Simulation summary

* Ge₃Hf₃V₂ (101̄0) surface (P6₃/mcm): r²SCAN adsorption energy of whole NH3 in r2SCAN -0.94 eV
* GeSTe (P2₁/c): r2SCAN+rVV10 shear modulus 11 GPa, Young's modulus 28 GPa
* In₃Pd (010) surface (Cmcm): r²SCAN surface energy 0.61 J/m²
* Mo₄Ta₃Ti₂ (101) surface (I4/mmm): LDA work function 4.14 eV
* Ag₂BeSe₄Sn (I4̄2m): r²SCAN bulk modulus 56 GPa
* Co₃Si₂Sn (001) surface (P1): RPBE adsorption energy of H by RPBE -0.49 eV, adsorption energy of O by RPBE 0.38 eV, adsorption energy of H less that of O by RPBE -0.87 eV
* ZrOsSi (Pnma), (101) surface: r²SCAN surface energy 2.14 J/m²
* Cd₁₁MgS₁₆Zn₄ (I4̄2m): r2SCANh formation energy -0.93 eV per atom
* ordered Mg₀.₈Zn₀.₂Se (R3m), substitutional germanium impurity at the selenium site (Ge_Se): the study of a defect (r2SCAN+rVV10, against HSE06's band edges) defect's formation energy in mid-gap, under the growth that favours it 2.98 eV
* As₄Ge₂HgZn (I4̄): r2SCAN+rVV10 density 6.25 g/cm³, energy above competing phases 34 meV/atom, cohesive energy 2.94 eV/atom
* Al2Ge2O7 (C2/c): HSE calculated least direct gap 5.62 eV, calculated band gap with spin-orbit coupling 5.62 eV
* FeGaMn₄ (C2/m): r²SCAN states at Fermi level 0.403 per eV per atom
* Co₂FeSi (110) surface (Fm3̄m): the study of adsorption in BEEF-vdW (on RPBE's structures) spread of the adsorption energy of H over BEEF-vdW's ensemble 0.07 eV, spread of the adsorption energy of S over BEEF-vdW's ensemble 0.16 eV, spread of the adsorption energy of H less that of S over BEEF-vdW's ensemble 0.14 eV
* Sb14Te13S8 (R-3): r2SCAN+rVV10 shear modulus 16 GPa, Young's modulus 39 GPa
* N₄SiSr₄ (P1̄): r²SCAN density 4.63 g/cm³, energy above competing phases 44 meV/atom, cohesive energy 4.46 eV/atom
* Co₂N (Pnnm), no spin: r²SCAN volume 8.9 Å³ per atom [expt.: Co2N (Pnnm): volume = 9.52 Å³/atom (diffraction)]